{"formula": "indium gallium nitride InGaN₂", "case": "slab model of the (010) surface, slab thickness of about 12 Å, indexed in the ordered cell, In atoms nearest the surface replaced with Sc", "xc": "DFT (PBEsol)", "mean distance to the closest neighbouring atom [angstrom]": 1.984, "thickness d from the bottommost to the topmost atom [angstrom]": 9.386, "dNN between a substituted site and the rest of the film [angstrom]": 1.986}
{"formula": "zirconium phosphide ZrP₂", "sg": "Pnma", "case": "(010) surface, film thickness 7.0 Å", "xc": "r2SCAN+rVV10", "remark": "doubtful", "density of states within about 0.2 eV of the Fermi energy [states/eV per atom]": 0.190}
{"formula": "monoclinic GaAlO₃", "case": "(100) surface, film thickness 5.9 Å", "xc": "DFT (PBEsol)", "CBM depth below vacuum [eV]": 4.03}
{"formula": "zirconium titanium oxide ZrTiO₄", "sg": "I4₁/a", "case": "(001) surface, film thickness 10.4 Å", "xc": "DFT-LDA", "valence band maximum below the vacuum level [eV]": 7.44}
{"formula": "intermetallic Pt₅Au₃", "sg": "I4/mmm", "xc": "r2SCAN meta-GGA", "density of states within about 0.4 eV of the Fermi energy [states/eV per atom]": 0.829}
{"formula": "tungsten molybdenum nitride WMoN₂", "sg": "P3̄m1", "xc": "PET-OMAD-S (machine-learned potential)", "lowest optical-branch frequency at the BZ center (negative for an imaginary mode) [cm-1]": 153.3}
{"formula": "intermetallic Fe₃CoNi₈", "sg": "Cmmm", "xc": "DFT (PBE)", "density of states within about 0.4 eV of the Fermi energy [states/eV per atom]": 0.807, "spin polarisation near the Fermi level [%]": -56.16, "maximum site-projected spin moment [μ_B]": 2.875}
{"formula": "K", "sg": "Im-3m", "case": "(110) surface, 14.8 Å film", "xc": "DFT (PBE)", "calculated band gap Eg [eV]": 0.00, "measured": "bulk K (Im-3m): band gap 0 eV (a metal, no gap)"}
{"formula": "intermetallic CuAl₃", "sg": "P3̄m1", "case": "(101̄0) surface, film thickness 9.6 Å", "xc": "EAM (force field)", "surface formation energy [J m⁻²]": 0.93}
{"formula": "ZrHfO4", "sg": "I-4m2", "case": "(100) surface, 8.1 Å film", "xc": "DFT (PBE)", "mean distance to the closest neighbouring atom [angstrom]": 2.002, "film thickness t from the outermost nuclear positions [angstrom]": 6.290, "separation of the closest pair of atoms [angstrom]": 1.942}
{"formula": "cobalt zirconium silicide Co₂ZrSi₂", "sg": "I4/mmm", "case": "(100) surface, film thickness 3.7 Å", "xc": "DFT (PBEsol)", "mean distance to the closest neighbouring atom [angstrom]": 2.303, "film thickness t from the outermost nuclear positions [angstrom]": 2.440, "separation of the closest pair of atoms [angstrom]": 2.206}
{"formula": "hexagonal ZnSe", "case": "(101̄0) surface, film thickness 10.3 Å", "xc": "GLLB-SC", "calculated band gap Eg [eV]": 3.05, "measured": "bulk ZnSe (wurtzite, P63mc): band gap 2.8 eV"}
{"formula": "GeTe", "case": "slab model of the (100) surface, with a thickness of about 12 Å", "xc": "DFT (PBEsol)", "CBM depth below vacuum [eV]": 3.80}
{"formula": "TiPtSi", "sg": "F-43m", "case": "(110) surface, 8.3 Å film", "xc": "DFT (PBE)", "surface formation energy [J m⁻²]": 2.07}
{"formula": "intermetallic TiNbRu₂", "sg": "Fm3̄m", "xc": "DFT (PBE)", "density of states within about 0.4 eV of the Fermi energy [states/eV per atom]": 0.848}
{"formula": "tungsten molybdenum selenide WMoSe₄", "sg": "P6̄m2", "case": "Te(Se) (next to 3 Mo), 1 out of 16", "xc": "PBE+D3(BJ)", "length of lattice vector a [angstrom]": 3.291, "unit-cell parameter c [angstrom]": 12.86, "average distance from the dopant site to its 3 nearest neighbors [angstrom]": 2.696, "relative variation of the volume per atom [%]": 1.571}
{"formula": "hexagonal Na₃Sb", "sg": "P6₃/mmc", "xc": "DFT-LDA", "electron band mass [m₀]": 0.07}
{"formula": "RuO2", "sg": "P42/mnm", "case": "(100) surface, 8.9 Å film", "xc": "DFT (PBEsol)", "surface formation energy [J m⁻²]": 1.66}
{"formula": "strontium aluminum silicide SrAl₂Si₂", "sg": "P3̄m1", "case": "Sr(Al)⁰, supercell of 45 atoms", "xc": "DFT (PBE)", "average outward relaxation of the first-neighbor shell around the defect [angstrom]": 0.265, "largest host-atom relaxation distance [angstrom]": 0.342}
{"formula": "Bi₂Te₂Se", "sg": "R3̄m", "case": "isolated sheet, number of layers: 3", "xc": "HSE06 hybrid DFT", "calculated smallest direct gap [eV]": 0.667, "measured": "bulk Bi2Te2Se (kawazulite, rhombohedral tetradymite-type, R-3m): band gap 0.3 eV (single crystal, 295 K, infrared reflectance with Kramers-Kronig analysis)"}
{"formula": "pyrite-type PdAs₂", "case": "(001) surface, film thickness 6.0 Å", "xc": "DFT-LDA", "surface formation energy [J m⁻²]": 1.01}
{"formula": "chromium molybdenum oxide Cr₂MoO₉", "sg": "Cmmm", "xc": "DFT (PBE)", "ΔHf [eV/atom]": -1.51}
{"formula": "α-cristobalite-like CO2", "sg": "P41212", "case": "(100) surface, 8.1 Å film", "xc": "DFT-LDA", "calculated smallest direct gap [eV]": 4.725}
{"formula": "aluminum selenide AlSe", "case": "isolated sheet", "xc": "PET-MAD-S 1.6 (machine-learned potential)", "mean 2D Young's modulus [N/m]": 76.17}